Computed values

compound & space group & case & theory & remark & result & measured \\
\hline
NiPdGe2 & P21/m, no. 11 & - & r2SCAN & - & electronic DOS in a window of about ±0.2 eV centered on the Fermi energy 0.329 states/eV per atom & - \\
SrHfN2 & P4/nmm & at 20 GPa & HSE06@PBE & - & calculated electronic band gap 2.55 eV & - \\
TiLaNS2 & I212121, no. 24 & - & PBE & - & atomic volume 18.3 A^3/atom & - \\
CoAl (cobalt aluminide) & P213, no. 198 & - & PET-OMAD-S (machine-learned potential) & without LO-TO splitting & highest-frequency Γ mode without LO–TO splitting 413 cm-1 & - \\
Al2Ga4As5Sb & Pm, no. 6 & - & GFN1-xTB (tight binding) & - & atomic volume 24.0 A^3/atom & - \\
CO2 (carbon dioxide) & P3221, no. 154 & pressure: 7.5 GPa & PBEsol & - & atomic volume 6.9 A^3/atom & CO2 (Pa-3) at ambient pressure: volume = 14.82 Å³/atom (150 K, diffraction) \\
ordered W0.5Mo0.5Se0.5TeS0.5 & P3m1, no. 156 & +1% (0001) biaxial strain & rev-vdW-DF2 & - & ε_⊥ (normal to the (0001) plane) -0.454 % & - \\
ordered AgGa0.5Al0.5S2 & I-4, no. 82 & - & PET-OMAD-S (machine-learned potential) & - & elastic stiffness constant C44 21.68 GPa & - \\
NiAs-type molybdenum mononitride & P63/mmc, no. 194 & - & PET-MAD-S 1.6 (machine-learned potential) & - & bulk elastic modulus 302 GPa & MoN (δ, hexagonal): bulk modulus = 345 GPa \\
Sn4SiC3 & Pmm2, no. 25 & pressure: 0.5 GPa & LDA & - & electronic DOS in a window of about ±0.2 eV centered on the Fermi energy 0.359 states/eV per atom & - \\
In2ZnGd2Li & P-6m2, no. 187 & - & r2SCAN+D3(BJ) & - & electronic DOS in a window of about ±0.2 eV centered on the Fermi energy 0.502 states/eV per atom; DOS spin polarization near E_F -24.68 %; largest local spin magnetic moment μ_spin 6.987 μ_B & - \\
MgBaTe4 & P21/c, no. 14 & - & PET-OMAD-S (machine-learned potential) & - & formation energy -0.80 eV per atom & - \\
AuHO & Aem2, no. 39 & -2.4% (100) biaxial strain & r2SCAN+D3(BJ) & - & directional harmonic mean hole mass ⟨1/m_h*⟩⁻¹ 0.421 m₀; E_strained − E_unstrained 3.609 meV per atom; half-trace of the in-plane stress tensor (compression negative) -1.790 GPa & - \\
AlP (aluminum phosphide) & F-43m, no. 216 & in the unit cell of AlAs & GW (G0W0@PBE) & - & calculated electronic band gap 2.51 eV & unstrained AlP (F-43m): band gap = 2.5 eV (0 K) \\
PbSiN2 & P3m1 & - & PBE+D3(BJ) & - & calculated direct band gap 1.280 eV & - \\
Ag10MnBa3 & Immm, no. 71 & - & PBE & - & atomic volume 25.0 A^3/atom & - \\
CoAl2 & Cmcm & - & MACE-MPA-0 (machine-learned potential) & doubtful: it relaxed to a cell whose proportions differ from the given one's by over 8% & isotropic shear modulus μ (Hill approximation) 33.52 GPa; E_VRH 93.43 GPa; Voigt-Reuss-Hill Poisson ratio ν_VRH 0.394; aggregate compressional wave velocity V_P 6.234 km/s; polycrystalline shear wave velocity 2.612 km/s; elastic-constant Debye temperature T_D 376.8 K & - \\
ordered Bi2Se1.5Te1.5 & Pm, no. 6 & - & r2SCAN & doubtful: it includes the strain energy of another functional's geometry & formation energy -0.29 eV per atom & - \\
NaCs2I3 & P-3m1, no. 164 & - & PBEsol & - & lowest q = 0 optical phonon frequency ν_opt (minus sign if imaginary) 34.23 cm-1; average ε_∞ 3.104 & - \\
In5AlSb2As4 & Pmm2 & - & r2SCAN & - & formation energy -0.35 eV per atom & - \\
hcp gold & - & - & EAM (force field) & - & bulk elastic modulus 169 GPa & Au (fcc, Fm-3m): bulk modulus = 180 GPa \\
CsCl-type cesium auride & - & pressure: 6 GPa & PBE & - & atomic volume 31.6 A^3/atom & CsAu (Pm-3m) at ambient pressure: volume = 38.60 Å³/atom (293 K, diffraction) \\
NaK2AsCl6 & Fm-3m, no. 225 & pressure: 2 GPa & r2SCAN & - & calculated direct band gap 3.605 eV & - \\
TiSnZr2O8 & I-42m, no. 121 & - & rigid-ion Morse (force field) & - & lowest q = 0 optical phonon frequency ν_opt (minus sign if imaginary) -65.31 cm-1 & - \\